Simulation summary

1. orthorhombic NiTi₂Si₆ (Immm): MACE-MPA-0 (machine-learned potential) V/N 15 Å³/atom
2. trigonal VTaN₂ (P3m1): PET-OMAD-S (machine-learned potential) V/N 12 Å³/atom
3. orthorhombic ordered GaSb₀.₇₅As₀.₂₅ (Amm2), at 1.5 GPa: DFT (LDA) V/N 26 Å³/atom
4. cubic PbGe (F4̄3m): rev-vdW-DF2 V/N 34 Å³/atom
5. 4H-CdI2 (P63mc): PET-OMat-S+D3(BJ) (machine-learned potential) V/N 36 Å³/atom [experiment: CdI2 (P3m1): volume 35.45 Å³/atom (diffraction)]
6. K3NaS2O8 (P-3m1): LAK V/N 14 Å³/atom [experiment: volume 14.59 Å³/atom (diffraction)]
7. tetragonal PtFeLaGe₂ (I4̄m2), -1.5% biaxial strain in the (001) plane: MACE-MPA-0 (machine-learned potential) V/N 18 Å³/atom
8. GeSi2N4 (Pm): MACE-MPA-0 (machine-learned potential) V/N 11 Å³/atom
9. rock-salt ScAs (Fm-3m), +2% biaxial strain in the (001) plane: DFT (LDA) V/N 20 Å³/atom [experiment: unstrained ScAs (Fm-3m): volume 20.39 Å³/atom (diffraction)]
10. hexagonal ScInZn₂O₅ (P6₃/mmc): DFT-PBEsol V/N 13 Å³/atom
11. cadmoselite (CdSe), +2.4% biaxial strain in the (0001) plane: DFT (r2SCAN) V/N 30 Å³/atom [experiment: unstrained CdSe (P63mc): volume 28.05 Å³/atom (diffraction)]
12. monoclinic GeSiN₂O (P2₁), +2.4% biaxial strain in the (001) plane: PET-OMat-S (machine-learned potential) V/N 14 Å³/atom
13. In4ClI3 (P3m1): MACE-MPA-0+D3(BJ) (machine-learned potential) V/N 38 Å³/atom
14. tetragonal ZrHfPb₂O₆ (I4mm), at 5 GPa: optB88-vdW V/N 14 Å³/atom
15. rhombohedral Ga₂In₂Sb₃P (R3m), +3% uniaxial strain along [11-20]: r2SCAN+D4 V/N 30 Å³/atom
16. monoclinic Al₃InB₂N₆ (Cm): DFT (LDA) V/N 11 Å³/atom
17. orthorhombic NiK₂As₂ (Cmcm), +2.4% biaxial strain in the (100) plane: PET-OMat-S+D3(BJ) (machine-learned potential) V/N 26 Å³/atom [experiment: unstrained NiK2As2 (Cmcm): volume 26.32 Å³/atom (diffraction)]
18. perovskite MgGeO₃: rigid-ion Morse (force field) V/N 9 Å³/atom [experiment: MgGeO3 (C2/c): volume 10.88 Å³/atom (293 K, diffraction)]
19. monoclinic Ti₂ZrPb₃O₉ (Pm), +2% biaxial strain in the (010) plane: DFT-PBEsol V/N 14 Å³/atom
20. orthorhombic ordered W₀.₅Mo₀.₅ (Cmmm): DFT-PBE V/N 16 Å³/atom
21. tetragonal Cu₂Co (I4/mmm): SevenNet-0 (machine-learned potential) V/N 12 Å³/atom
22. hexagonal AgCl (P6₃mc): DFT (LDA) V/N 24 Å³/atom [experiment: AgCl (Fm-3m): volume 21.33 Å³/atom (diffraction)]
23. tetragonal CuBa₂HgO₄ (P4/mmm), +3% biaxial strain in the (001) plane: BLYP V/N 21 Å³/atom
24. hexagonal Ge (P6₃/mmc): DFT-PBEsol V/N 19 Å³/atom [experiment: Ge (Fd-3m): volume 22.63 Å³/atom (diffraction)]
25. orthorhombic ZrBi₂PbO₆ (Pmm2): SevenNet-0 (machine-learned potential) V/N 18 Å³/atom
26. orthorhombic Zr₂PbBaO₆ (Pmm2): DFT (LDA) V/N 14 Å³/atom
27. monoclinic InSc₄YN₆ (Cm), +1% biaxial strain in the (100) plane: PET-OMAD-S (machine-learned potential) V/N 12 Å³/atom
28. B2 TiCo (Pm-3m): EAM (force field) V/N 14 Å³/atom
29. trigonal Al₂NP (P3m1), -2% biaxial strain in the (0001) plane: DFT (LDA) V/N 14 Å³/atom
30. V₂LiO₄ spinel, +0.75% biaxial strain in the (001) plane: DFT (r2SCAN) V/N 10 Å³/atom [experiment: unstrained V2LiO4 (Fd-3m): volume 10.00 Å³/atom (295 K, diffraction)]
31. monoclinic ZnHgCdTe₃ (Cm): DFT (r2SCAN) V/N 33 Å³/atom
32. orthorhombic MnV₃ (Cmmm): PET-OMat-S (machine-learned potential) V/N 13 Å³/atom